DFT results

formula & symmetry & system & method & remark & result & measured \\
\hline
Cr$_{12}$Ga$_2$Sn & I4/m, No. 87 & - & DFT (r2SCAN) & - & enthalpy of formation 0.27 eV atom⁻¹ & - \\
BaAl$_2$Te$_4$ & P4/nbm, No. 125 & (101) slab, d$_{slab}$ = 10.5 Å & WC & doubtful: the cells may differ in a second way, such as a distortion that only some of them made, so their differences needn't come from the stated change & electron affinity (EA) 3.29 eV & - \\
Ag$_3$SbO$_4$ & P4$_1$22, No. 91 & - & HISS & - & orientationally averaged effective hole mass (harmonic average) 1.945 m_0 & - \\
Ti$_3$Ru$_2$Cu & P4/mmm, No. 123 & - & DFT (r2SCAN) & - & lattice parameter a 3.062 angstrom; c lattice constant 9.189 angstrom & - \\
Lu$_2$Hf$_4$C$_3$N$_3$ & P2/m, No. 10 & - & rMS-RPBEl & - & mean density of states in a window of roughly ±0.4 eV centred on E$_F$ 0.154 states/eV per atom & - \\
scheelite-type CaMoO$_4$ & I4$_1$/a, No. 88 & tungsten atom occupying a calcium lattice site, site fraction 1/4 & hybrid DFT (HSE06) & doubtful: the moment doesn't fit the electron count, so bands are partly filled on this k-mesh & computed width of the largest electronic gap close to E$_F$ 1.783 eV; computed energy of the lowest unoccupied state relative to the highest occupied state 0.000 eV; total magnetization of the cell 1 μB; highest spin magnetic moment among all atomic sites 0.823 μB & undoped CaMoO4 (I41/a): band gap = 4.76 eV (single crystal, optical absorption edge) \\
Al$_2$SbBi & I-42d, No. 122 & (110) slab, d$_{slab}$ = 8.8 Å & sX-LDA & - & ionization potential 4.92 eV & - \\
delafossite LaCuO$_2$ & - & rhodium atom occupying a copper lattice site, site fraction 1/8 & hybrid DFT (HSE06) & doubtful & computed width of the largest electronic gap close to E$_F$ 2.271 eV & - \\